First-principles data

When Pt3TeSe5 in Cm (-1.6% biaxial strain in the (010) plane) is calculated with PBE+D3(BJ), the average volume per atom is 20.0 Å³/atom.
We ran LDA (VWN) on NiO2 in Fd-3m (remark: doubtful: it includes the strain energy of another functional's geometry) and found that its relative energy E<sub>rel</sub> (reference: R-3m structure) is -3.55 meV per atom.
We ran r2SCAN+rVV10 on Sc<sub>2</sub>Ge<sub>2</sub>Te<sub>5</sub> in P-3m1, no. 164 (+0.5% biaxial strain parallel to (11-20)) and found that its energy relative to the unstrained structure is 0.276 meV per atom and its mean biaxial stress (tension positive) is 0.372 GPa.
We ran SevenNet-0 (machine-learned potential) on Li3AuO in Pm-3m and found that its arithmetic mean of the Voigt and Reuss shear moduli is 26.14 GPa, its E<sub>Hill</sub> is 68.01 GPa, its elastic stiffness coefficient c<sub>11</sub> is 76.52 GPa, its elastic stiffness coefficient c<sub>12</sub> is 47.20 GPa, its elastic stiffness coefficient c<sub>44</sub> is 38.48 GPa and its Voigt-Reuss-Hill Poisson ratio ν<sub>VRH</sub> is 0.301.
We ran LDA on LaTe<sub>3</sub> in Cmcm, no. 63 and found that its average volume per atom is 31.2 Å³/atom.
We ran PET-OMat-S+D3(BJ) (machine-learned potential) on Ga<sub>3</sub>AsSb<sub>2</sub> in I-4m2, no. 119 (+3% biaxial strain parallel to (001)) and found that its average volume per atom is 27.6 Å³/atom.
We ran GW (G0W0 from PBE) on TiGeO<sub>4</sub> in Cmmm, no. 65 and found that its computed minimum direct band gap is 2.857 eV.
As measured, MgO (Fm-3m) has a volume of 9.28 Å³/atom (77 K, diffraction). When MgO is calculated with CHGNet 0.3.0 (machine-learned potential), the average volume per atom is 9.6 Å³/atom.
We ran PBE+U on Sr<sub>3</sub>B<sub>2</sub>Cr<sub>3</sub>O<sub>12</sub> in P-62m, no. 189 and found that its magnetic moment per atom is 0.30 μB/atom.
We ran GGA-PBEsol on BiLuAl<sub>2</sub>O<sub>6</sub> in I-42m, no. 121 (external pressure of 4 GPa) and found that its effective mass of electrons is 0.29 m_0.
When MoRh in P4/mmm is calculated with MACE-MPA-0 (machine-learned potential), the arithmetic mean of the Voigt and Reuss shear moduli is 158.4 GPa, the E<sub>Hill</sub> is 401.9 GPa, the Voigt-Reuss-Hill Poisson ratio ν<sub>VRH</sub> is 0.269, the isotropic aggregate V<sub>P</sub> is 6.708 km/s, the polycrystalline transverse sound velocity is 3.772 km/s and the Debye temperature from elastic wave velocities is 508.6 K.
When GeSc<sub>2</sub>SeTe<sub>3</sub> in Imm2, no. 44 is calculated with r²SCAN, the lattice parameter a is 5.773 Å, the b-axis lattice constant is 5.818 Å, the c-axis lattice parameter is 11.70 Å, the volumetric mass density is 5.276 g cm⁻³, the avg. NN distance r<sub>NN</sub> is 2.793 Å and the d<sub>min</sub>(Se–first shell) is 2.679 Å.
When unstrained SiC (4H, P63mc) is measured, the electron mass is 0.36 m_e (300 K). When 4H-SiC (-1.2% biaxial strain parallel to (0001)) is calculated with r²SCAN, the effective mass of electrons is 0.34 m_0.
We ran PBEsol+U on BaSrTi<sub>2</sub>O<sub>6</sub> in Pm, no. 6 (external pressure of 6 GPa) (remark: doubtful) and found that its average volume per atom is 12.0 Å³/atom.
When InScN<sub>2</sub> in P-4m2, no. 115 (-1% biaxial strain parallel to (001)) is calculated with GW (G0W0 from PBE), the computed minimum direct band gap is 2.724 eV.
When TaNb2VO10 in Pm (at 4 GPa) is calculated with GGA-PBEsol, the hole effective mass (harmonic mean over directions) is 2.309 m_0.
When ZrGeO<sub>4</sub> in Cmmm, no. 65 is calculated with SevenNet-l3i5+D3(BJ) (machine-learned potential), the enthalpy of formation is -2.46 eV per atom.
We ran r²SCAN on FeSi in Fm-3m, no. 225 (remark: not the ground state; doubtful) and found that its average volume per atom is 13.9 Å³/atom.
When SrAl<sub>4</sub> in I4/mmm, no. 139 is calculated with SevenNet-l3i5 (machine-learned potential) (remark: without LO-TO splitting), the top zone-centre optical mode is 337 cm-1.
When Ba<sub>2</sub>YCu<sub>5</sub>S<sub>6</sub> in C2/m, no. 12 (-1.5% biaxial strain parallel to (100)) is calculated with MACE-MPA-0 (machine-learned potential), the average volume per atom is 20.4 Å³/atom.
We ran rev-vdW-DF2 on Pb2SSe in Amm2 and found that its average volume per atom is 27.4 Å³/atom.
We ran r²SCAN on Au<sub>4</sub>C<sub>2</sub>Ge in R3m, no. 160 (external pressure of 3 GPa) and found that its average volume per atom is 15.8 Å³/atom.
When LaYO<sub>3</sub> in P3m1, no. 156 is calculated with GGA-PBEsol (remark: without LO-TO splitting), the top zone-centre optical mode is 492 cm-1.
We ran GGA-PBEsol on MgGeSb2 in Pna21 and found that its computed energy gap is 0.37 eV.